First-principles data

In4Se3 [Pnnm] by Boltzmann equation in r2SCAN+rVV10 -> coherence fraction κ_C/(κ_P + κ_C) at 300 K from r2SCAN BTE calculations 16.00 %, lattice thermal conductivity anisotropy ratio κ_max/κ_min at 300 K (BTE, r2SCAN) 2.13, minimum over directions of the lattice thermal conductivity κ_l at 300 K from r2SCAN Boltzmann transport 0.56 W/(m K), ⟨Γ/ω⟩ (phonon BTE, r2SCAN, 300 K) 3.60 %, isotropic average of the lattice thermal conductivity tensor at 300 K (Boltzmann transport, r2SCAN meta-GGA) 0.81 W/(m K); vs experiment: thermal conductivity 0.84 W/(m K) (polycrystal, 323 K, less the electrons' part, laser flash)
ZrCu2Zn [Fm-3m] by DFT-r2SCAN -> electrical resistivity of a square nanowire 8 nm wide at 300 K (r2SCAN, with any SOC correction) 34.6 micro-ohm cm, Drude momentum relaxation time of electrons at 300 K in r2SCAN, with any spin-orbit coupling correction included 11.9 fs, phonon-limited electrical resistivity at 77 K from the Ziman formula 3.94 micro-ohm cm, plasma frequency (r2SCAN, with any SOC correction) 4.46 eV, r2SCAN phonon-limited temperature coefficient of resistivity α at 300 K with any correction for spin-orbit coupling 0.351 % per K, ratio of worst-direction to best-direction resistivity in r2SCAN, after any SOC correction 1.00
LaC [I4/mmm] by DFT-r2SCAN -> average volume per atom 20.4 Å³/atom
GaMg2AgS4 [Pmn21], bands: hse06, direction: fastest, kelvin: 300, field: 100, length: 50 by ensemble Monte Carlo (on r2SCAN's valleys corrected by HSE06) -> peak drift velocity v_p of electrons 1.79 10⁷ cm/s, applied field needed to bring electrons to 90% of their highest drift velocity 77 kV/cm, electric field at peak electron drift velocity 100 kV/cm, drop in electron drift velocity from its peak to its value at twice the peak field 34 %, electron drift velocity under an applied field of 100 kV/cm 1.79 10⁷ cm/s, ensemble-averaged electron energy at a field strength of 100 kV/cm 0.259 eV
InGeSe [R-3m] by r2SCAN+rVV10 -> formation energy -0.43 eV atom⁻¹
L12 AgCu3 [Pm-3m] by DFT-r2SCAN -> rms Fermi velocity 11.42 10⁵ m/s, a-axis plasma energy ħω_p 8.52 eV, Drude plasma frequency for E ∥ b 8.52 eV, Drude plasma frequency for E ∥ c 8.52 eV
MgBi2Te4 [R-3m] by DFT-HSE06 -> theoretical E_g^dir 1.01 eV
ordered Ga0.75Al0.25Sb [P-43m], (331) slab by r2SCAN+rVV10 (remark: may be polar) -> γ_surf 0.85 J/m^2
MnYSi [P4/nmm] by DFT-r2SCAN -> formation energy -0.67 eV atom⁻¹
GaS2 [P-1] by DFT-r2SCAN -> shear modulus G 12 GPa, Young's modulus E 29 GPa
ordered InTe0.75S0.25 [P63mc] by r2SCAN+rVV10 -> formation energy -0.47 eV atom⁻¹
Ga2GeTe [I-42d] by r2SCANh -> formation energy -0.26 eV atom⁻¹
PdK2As2 [Cmcm], temperature: 300, mass of: Pd, mass: 28.1 by Boltzmann equation in r2SCAN, with Pd's mass set to 28.1 -> Tr(κ_ph)/3 at T = 300 K from the phonon Boltzmann equation at the r2SCAN level, with one atomic species assigned a different mass 0.94 W/(m K), lattice thermal conductivity along the most conductive direction at 300 K (BTE, r2SCAN, atomic mass of one element changed) 1.30 W/(m K), lowest directional κ_L at 300 K (r2SCAN, phonon BTE, mass of one element altered) 0.75 W/(m K), ratio of maximum to minimum directional lattice thermal conductivity at 300 K from the Boltzmann transport equation with r2SCAN and an altered atomic mass for one element 1.74, orientationally averaged lattice thermal conductivity κ_l at 300 K with monoisotopic elements and mass substitution on one species (Peierls–Boltzmann equation, r2SCAN) 0.95 W/(m K), mean relative phonon linewidth at 300 K (BTE, r2SCAN, one element's mass changed) 4.41 %
GaAgGeO4 [R3c] by r2SCAN, for one domain at 0 K -> magnitude of d_33 along [001] 8.3 pC/N
Cd3Ni3(AsO4)4 [P21/c] by r2SCAN+U -> shear modulus G 31 GPa, Young's modulus E 82 GPa
HfLu4N4 [I4/m] by DFT-r2SCAN -> shear modulus G 108 GPa, Young's modulus E 265 GPa
antimony telluride (Sb2Te3) [R-3m] by DFT (LDA) -> K_0 44 GPa; vs experiment: bulk modulus 36.1 GPa (alpha, rhombohedral, powder, equation of state from earlier experiments)
Fe5Ga3 [Cmmm], (010) surface by DFT-r2SCAN -> γ_surf 1.72 J/m^2
Al2K2Sb2O7 [P-3m1] by r2SCAN0 (remark: without LO-TO splitting) -> highest Γ-point phonon frequency 1025 cm^-1
Mo4W2Ta3 [P-3m1] by r2SCAN+rVV10 -> formation energy -0.14 eV atom⁻¹
Sc5GeSe5 [C2/m] by DFT-r2SCAN -> electrical resistivity due to phonon scattering at 300 K in the direction of highest conductivity, calculated with r²SCAN 25.47 micro-ohm cm
AlZnPS [R3m] by full matrix elements in PBEsol, on HSE06's bands -> mobility of electrons from a full-matrix-element calculation 210 cm² V⁻¹ s⁻¹
IrNi7 [Fm-3m] by DFT-PBEsol -> maximum magnetic moment on an individual atom 0.82 μ_B, saturation magnetic polarisation J_s 0.56 T, absolute value of the spin polarization at E_F 53 %, magnetic energy difference ΔE = E_other − E_FM (lowest-energy other order) 18 meV per magnetic atom
ordered Mg0.5Hg0.5SnP2 [I-4] by DFT-HSE06 -> theoretical band gap 1.29 eV
Zr2HfSi2 [P4/mbm], (221) slab by DFT-r2SCAN -> γ_surf 2.16 J/m^2
Mg2MnWO6 [R3] by DFT-HSE06 (remark: without scattering by spins) -> a-axis lattice thermal conductivity at 300 K (BTE, HSE06) 5.12 W/(m K), lattice thermal conductivity κ_b at 300 K from HSE06 BTE calculations 5.12 W/(m K), lattice part of the thermal conductivity parallel to c at 300 K (Boltzmann transport theory, HSE06 hybrid DFT) 5.08 W/(m K), mean phonon thermal conductivity κ_ph at 300 K for isotopically pure material (Boltzmann transport, HSE06) 5.12 W/(m K), maximum directional lattice thermal conductivity κ_lat at T = 300 K (BTE with HSE06 force constants) 5.12 W/(m K)
Nb3Al2 [P4/mbm] by r2SCAN+rVV10 -> theoretical density 6.50 g cm⁻³, energy above the convex hull of competing phases 39 meV per atom, cohesive energy 5.89 eV atom⁻¹, DOS at E_F 0.36 per eV per atom
trimanganese silicide (Mn3Si) [Pm-3n], (310) slab by DFT-r2SCAN -> γ_surf 1.57 J/m^2
Cs2NaVO4 [P21/m] by r2SCAN+rVV10 -> degree of cancellation of the positive thermal expansivity contribution by negative-γ phonon modes at T = 300 K (r2SCAN meta-GGA) 0.00 %
scheelite-type SrMoO4 [I41/a] by r2SCAN+U -> shear modulus G 36 GPa, Young's modulus E 92 GPa; vs experiment: shear modulus 33 GPa, Young's modulus 87 GPa
SrSnTeO6 [P312], gap: HSE06, wavelength: 1550, height: 310 by r2SCAN with the gap of HSE06, with independent particles -> largest principal refractive index at 1550 nm 1.80
NbNd2KO6 [P21/c] by DFT-r2SCAN -> formation energy -3.15 eV atom⁻¹